DFT results

Ge₂SbGaTe₅ (P3m1, No. 156), biaxial ε∥ = -0.5%, (0001) plane
functional: rev-vdW-DF2
a-axis lattice constant: 4.179 Å
lattice parameter c: 16.77 Å
volumetric mass density: 6.383 g cm⁻³
avg. NN distance rNN: 2.922 Å
d_min(Te–first shell): 2.781 Å
distance from Te to its farthest first-shell neighbor: 3.181 Å

BaSrFeBiO6 (F-43m)
functional: DFT (PBEsol)
remark: not the ground state
a-axis lattice constant: 8.197 Å
volumetric mass density: 7.063 g cm⁻³
avg. NN distance rNN: 2.121 Å

KNiN₃O₉ (P6̄c2, No. 188)
functional: PBE+U
a-axis lattice constant: 7.099 Å
lattice parameter c: 9.100 Å

ZrSi₃C₄ (Pm, No. 6), at 3 GPa
functional: DFT (PBEsol)
a-axis lattice constant: 5.494 Å
b: 2.762 Å
lattice parameter c: 7.044 Å
volumetric mass density: 3.738 g cm⁻³
avg. NN distance rNN: 1.786 Å
⟨dNN⟩ (Zr site, 4-fold coordination): 2.298 Å

Ta₃AlC₂ MAX phase, [11̄00] axis strained uniaxially by +1%
functional: DFT (PBE)
a-axis lattice constant: 3.123 Å
lattice parameter c: 19.23 Å
volumetric mass density: 12.22 g cm⁻³
avg. NN distance rNN: 2.311 Å
d_min(C–first shell): 2.194 Å
distance from C to its farthest first-shell neighbor: 2.232 Å
lab value: unstrained Ta3AlC2 (MAX phase, P63/mmc): a = 3.09, c = 19.15 Å; unstrained Ta3AlC2 (P63/mmc): density 12.2 g/cm³ (theoretical density from lattice parameters)

LiAgNi₂F₆ (Cmcm, No. 63)
functional: PBE+U
a-axis lattice constant: 7.684 Å
b: 7.695 Å
lattice parameter c: 7.857 Å

Ba₂HfTiSe₆ (P3̄m1, No. 164), [0001] axis strained uniaxially by +1%
functional: DFT (PBEsol)
a-axis lattice constant: 7.006 Å
lattice parameter c: 6.151 Å
volumetric mass density: 6.192 g cm⁻³
avg. NN distance rNN: 2.762 Å
d_min(Ba–first shell): 3.504 Å
distance from Ba to its farthest first-shell neighbor: 3.732 Å

BaSrZr₂O₆ (Pmm2, No. 25), [100] axis strained uniaxially by -2%
functional: DFT (PBEsol)
a-axis lattice constant: 4.073 Å
b: 8.334 Å
lattice parameter c: 4.202 Å
volumetric mass density: 5.861 g cm⁻³
avg. NN distance rNN: 2.193 Å
d_min(Sr–first shell): 2.687 Å

Ag₂BiGaO₄ (P3̄m1, No. 164)
functional: r2SCAN meta-GGA
a-axis lattice constant: 3.247 Å
lattice parameter c: 12.96 Å
volumetric mass density: 7.838 g cm⁻³
avg. NN distance rNN: 2.110 Å

LuScB₂S₆ (R3̄, No. 148)
functional: r2SCAN meta-GGA
a-axis lattice constant: 6.033 Å
lattice parameter c: 19.11 Å
volumetric mass density: 3.588 g cm⁻³
avg. NN distance rNN: 1.981 Å

Ga5AlN6 (P3m1)
functional: DFT (PBEsol)
a-axis lattice constant: 3.171 Å
lattice parameter c: 15.47 Å
volumetric mass density: 5.667 g cm⁻³
avg. NN distance rNN: 1.931 Å

RuIn₃ (P4₂/mnm, No. 136)
functional: DFT (PBE)
a-axis lattice constant: 7.089 Å
lattice parameter c: 7.366 Å
volumetric mass density: 7.994 g cm⁻³
avg. NN distance rNN: 2.696 Å
d_min(Ru–first shell): 2.681 Å
distance from Ru to its farthest first-shell neighbor: 3.107 Å
lab value: a = 6.995, c = 7.236 Å (powder X-ray diffraction)

GeScSbSe2Te2 (I-4m2), +1.2% uniaxial strain along [001]
functional: r2SCAN meta-GGA
a-axis lattice constant: 5.763 Å
lattice parameter c: 11.95 Å
volumetric mass density: 5.462 g cm⁻³
avg. NN distance rNN: 2.832 Å
d_min(Se–first shell): 2.759 Å
distance from Se to its farthest first-shell neighbor: 2.890 Å

Sc₃Fe₂O₇ (Cm, No. 8)
functional: PBE+U
a-axis lattice constant: 5.798 Å
b: 17.05 Å
lattice parameter c: 5.774 Å
conventional-cell β: 90.60 °

Mg2CdHgTe4 (Cm), +2% biaxial strain in the (010) plane
functional: DFT (PBE)
a-axis lattice constant: 15.73 Å
b: 4.586 Å
lattice parameter c: 8.181 Å
volumetric mass density: 4.986 g cm⁻³
avg. NN distance rNN: 2.850 Å
d_min(Hg–first shell): 2.888 Å

KLaFeTaO₆ (F4̄3m, No. 216)
functional: DFT (PBEsol)
a-axis lattice constant: 7.903 Å
volumetric mass density: 6.872 g cm⁻³
avg. NN distance rNN: 2.136 Å

BaSrO₂ (R3̄m, No. 166), biaxial ε∥ = -1.5%, (0001) plane
functional: DFT (PBE)
a-axis lattice constant: 3.764 Å
lattice parameter c: 18.99 Å
volumetric mass density: 5.493 g cm⁻³
avg. NN distance rNN: 2.659 Å
d_min(Ba–first shell): 2.750 Å
distance from Ba to its farthest first-shell neighbor: 2.750 Å

ZrGeSi₄N₈ (Pm, No. 6)
functional: DFT (PBE)
a-axis lattice constant: 7.924 Å
b: 3.031 Å
lattice parameter c: 7.958 Å
volumetric mass density: 3.828 g cm⁻³
avg. NN distance rNN: 1.772 Å
conventional-cell β: 118.2 °

Sn2GeSiO8 (Cmmm), -0.5% biaxial strain in the (010) plane
functional: DFT (PBEsol)
a-axis lattice constant: 6.330 Å
b: 6.499 Å
lattice parameter c: 5.991 Å
volumetric mass density: 6.281 g cm⁻³
avg. NN distance rNN: 1.857 Å
d_min(O–first shell): 1.777 Å

wolframite-type ScTaO₄, [001] axis strained uniaxially by -1.5%
functional: r2SCAN meta-GGA
a-axis lattice constant: 4.849 Å
b: 5.717 Å
lattice parameter c: 5.048 Å
volumetric mass density: 6.882 g cm⁻³
avg. NN distance rNN: 1.953 Å
d_min(O–first shell): 1.894 Å

Li₂TaNbO₆ (R3, No. 146), biaxial ε∥ = +3%, (0001) plane
functional: DFT (PBE)
a-axis lattice constant: 5.407 Å
lattice parameter c: 14.36 Å
volumetric mass density: 5.255 g cm⁻³
avg. NN distance rNN: 1.988 Å
d_min(Nb–first shell): 1.914 Å
distance from Nb to its farthest first-shell neighbor: 2.161 Å

GaBNP (P6̄m2, No. 187), biaxial ε∥ = +1%, (0001) plane
functional: PBE+D3(BJ)
a-axis lattice constant: 3.233 Å
lattice parameter c: 6.952 Å
volumetric mass density: 3.312 g cm⁻³
avg. NN distance rNN: 1.866 Å
d_min(B–first shell): 1.866 Å
distance from B to its farthest first-shell neighbor: 1.866 Å

NbWS₂Se₂ (P3m1, No. 156), biaxial ε∥ = -1.6%, (0001) plane
functional: PBE+D3(BJ)
a-axis lattice constant: 3.233 Å
lattice parameter c: 12.36 Å
volumetric mass density: 7.399 g cm⁻³
avg. NN distance rNN: 2.468 Å
d_min(Se–first shell): 2.536 Å
distance from Se to its farthest first-shell neighbor: 2.572 Å

Cs2V2OF10 (P2/c)
functional: PBE+U
a-axis lattice constant: 6.912 Å
b: 5.808 Å
lattice parameter c: 15.51 Å
conventional-cell β: 103.0 °